DFT results

## Dy₂FeN₃ (Immm, orthorhombic)
r2SCAN meta-GGA results
average volume per atom: 12.6 Å³/atom

## KLaMo₂O₈ (C2/m, monoclinic)
r2SCAN+rVV10 results
average volume per atom: 14.1 Å³/atom

## NbFeAl (Cmcm, orthorhombic)
r2SCAN meta-GGA results
average volume per atom: 14.6 Å³/atom

## MoSb₂O₄(TeO₃)₂ (C2/c, monoclinic)
r2SCAN+rVV10 results
average volume per atom: 15.0 Å³/atom

## SeF4 (P212121)
r2SCAN+rVV10 results
average volume per atom: 14.5 Å³/atom

## RbAu₃Se₂ (P3̄m1, trigonal)
r2SCANh results
average volume per atom: 29.8 Å³/atom
expt.: volume 28.17 Å³/atom (diffraction)

## CuGe64Cl (R3m), no spin
r2SCAN meta-GGA results
average volume per atom: 22.8 Å³/atom

## Lu₇Fe₂Te₂ (Imm2, orthorhombic), no spin
r2SCAN meta-GGA results
average volume per atom: 24.0 Å³/atom

## Mg3ZnSe4 (Pmn21)
r2SCAN+rVV10 results
average volume per atom: 25.1 Å³/atom

## SmVO₄ (I4₁/a, tetragonal)
r2SCAN meta-GGA results
average volume per atom: 12.4 Å³/atom
expt.: SmVO4 (I41/amd): volume 13.89 Å³/atom (diffraction)

## AgGa₃(NO₂)₄(NO₃)₁₆ (P1, triclinic)
r2SCAN+rVV10 results
average volume per atom: 12.2 Å³/atom

## Ga₃₂Al₁₅SbO₇₂ (P3, trigonal)
r2SCAN meta-GGA results
average volume per atom: 9.4 Å³/atom

## SrLaPt (Pmmn, orthorhombic)
r2SCAN+rVV10 results
average volume per atom: 36.6 Å³/atom

## Tl₃ScSe₃ (P2₁/m, monoclinic)
r2SCAN meta-GGA results
average volume per atom: 30.1 Å³/atom

## AgCd₁₅Be₈O₂₄ (P1, triclinic)
r2SCAN meta-GGA results
average volume per atom: 12.0 Å³/atom

## As₂Te₂S (R3̄m, rhombohedral)
r2SCAN meta-GGA results
average volume per atom: 26.7 Å³/atom

## BeCdSn2P4 (I-4)
r2SCAN+rVV10 results
average volume per atom: 22.3 Å³/atom

## CdAl₄As₄S (R3m, rhombohedral)
r2SCAN+rVV10 results
average volume per atom: 23.1 Å³/atom

## Sr₄Te₃ (R3̄m, rhombohedral)
vdW-DF3-opt2 results
average volume per atom: 40.0 Å³/atom

## alpha-PtBi₂
r2SCAN meta-GGA results
average volume per atom: 26.3 Å³/atom
expt.: PtBi2 (Pa-3): volume 25.09 Å³/atom (diffraction)

## CdPuO₄ (Cmmm, orthorhombic)
r2SCAN meta-GGA results
average volume per atom: 14.0 Å³/atom

## ferropseudobrookite (FeTi₂O₅)
r2SCAN meta-GGA results
average volume per atom: 11.4 Å³/atom
expt.: volume 11.62 Å³/atom (diffraction)

## sulvanite-type Cu₃NbTe₄
r2SCAN meta-GGA results
average volume per atom: 26.5 Å³/atom

## Cu8Au (I4/mmm)
r2SCAN meta-GGA results
average volume per atom: 12.2 Å³/atom